First-principles data

orthorhombic Sn₂GeSiO₈ [Cmmm], +4.5% biaxial strain parallel to (001), zero out-of-plane strain
functional: DFT (PBE)
calculated direct gap Eg,dir: 0.379 eV

ZrS₂, 2D sheet
functional: r2SCAN meta-GGA
calculated direct gap Eg,dir: 2.025 eV

trigonal ZnS [P3m1], ε_[1-100] = +2.4%, uniaxial
functional: PBEsol+D3
calculated direct gap Eg,dir: 2.149 eV
expt.: unstrained ZnS (zincblende, F-43m): band gap = 3.7 eV (300 K)

cubic BAs [F-43m]
functional: SCAN
calculated direct gap Eg,dir: 3.572 eV
expt.: smallest direct gap = 4.12 eV (298 K, ellipsometry)

tetragonal Mg₄CdO₅ [I4/mmm], lattice fixed to that of Mg₄ZnO₅
functional: PW91
calculated direct gap Eg,dir: 3.538 eV

PbSi4C5 [P3m1]
functional: DFT (PBEsol)
calculated direct gap Eg,dir: 1.060 eV

HfZrSn2S8 [C2/m], +1% uniaxial strain along [010]
functional: GLLB-SC
calculated direct gap Eg,dir: 1.244 eV

WPCl, 2D sheet, ε_biax = +2% in plane
functional: HSE06@PBE
calculated direct gap Eg,dir: 1.445 eV

monoclinic ZnSiO₃ [Cm]
functional: DFT (PBEsol)
calculated direct gap Eg,dir: 1.033 eV

orthorhombic SnHf₂SiO₈ [Cmm2], lattice fixed to that of SnGe₂SiO₈
functional: r²SCAN+rVV10
calculated direct gap Eg,dir: 4.287 eV

4H-SiC
functional: GFN1-xTB (tight binding)
calculated direct gap Eg,dir: 3.118 eV
expt.: SiC (cubic, F-43m): smallest direct gap = 6.0 eV (300 K)

tetragonal InAlSb₂ [I-42d]
functional: DFT (PBEsol)
calculated direct gap Eg,dir: 0.544 eV

CdSnO2 [P4/nmm]
functional: HSE06 hybrid DFT
calculated direct gap Eg,dir: 1.842 eV

α-Ga₂O₃
functional: GW (G0W0 from PBE)
calculated direct gap Eg,dir: 4.768 eV
expt.: smallest direct gap = 5.32 eV (corundum)

Ga₄SeS₃, 2D sheet, uniaxially strained in-plane by +1.6%, normal to a shortest lattice vector
functional: HSE06@PBE
calculated direct gap Eg,dir: 3.071 eV

KI [Pm-3m], +0.8% biaxial strain in the (110) plane
functional: GW (G0W0 from LDA)
calculated direct gap Eg,dir: 5.588 eV
expt.: unstrained KI (B1 (NaCl-type), Fm-3m): band gap = 6.2 eV

NaCl-type GaN
functional: WC
calculated direct gap Eg,dir: 2.516 eV
expt.: GaN (wurtzite, P63mc): band gap = 3.4 eV (at Γ)

tetragonal YTaO₄ [P-4m2]
functional: GW (G0W0 from PBE)
calculated direct gap Eg,dir: 4.019 eV
expt.: YTaO4 (C2/c): optical gap = 5.0 eV (single crystal, absorption edge from Tauc plots of polarized transmittance)

trigonal Mo₂SSe₃ [P-3m1]
functional: PBE+D3(BJ)
calculated direct gap Eg,dir: 1.440 eV

rhombohedral Li₂TiWO₆ [R3], ε_[0001] = +1.2%, uniaxial
functional: HSE06 hybrid DFT
calculated direct gap Eg,dir: 4.272 eV

tetragonal KHF₂, ε_[110] = -1.5%, uniaxial
functional: HSE06+D3(BJ)
calculated direct gap Eg,dir: 9.350 eV

BiSbS₃, 2D sheet
functional: DFT (PBEsol)
calculated direct gap Eg,dir: 0.900 eV

monoclinic Sn₂Pb₂SSe₃ [Pm], P = 2 GPa
functional: PBE0@PBE
calculated direct gap Eg,dir: 1.607 eV

Rb4TiSe4 [P-43m]
functional: optB88-vdW
calculated direct gap Eg,dir: 2.255 eV

Ca4PdO6 [R-3c], -2.4% biaxial strain in the (0001) plane
functional: HSE06@PBE
calculated direct gap Eg,dir: 3.566 eV

antifluorite Rb₂O
functional: GW (G0W0 from PBE)
calculated direct gap Eg,dir: 3.400 eV

monoclinic In₂GaAlN₄ [Cm]
functional: LAK
calculated direct gap Eg,dir: 1.424 eV

monoclinic Ge₅SiN₈ [Pm]
functional: PBE0@PBE
calculated direct gap Eg,dir: 4.449 eV

tetragonal SbOCl₃ [P4₂/mnm], P = 1.5 GPa
functional: r²SCAN+D3(BJ)
calculated direct gap Eg,dir: 2.108 eV

hexagonal Sc₂LuAlO₆ [P-6m2]
functional: HSE06 hybrid DFT
calculated direct gap Eg,dir: 5.269 eV

Ga2AlSb3 [P3m1]
functional: HSE06 hybrid DFT
calculated direct gap Eg,dir: 0.893 eV

orthorhombic Hf₂ZrTiO₈ [Cmmm]
functional: HSEsol
calculated direct gap Eg,dir: 4.248 eV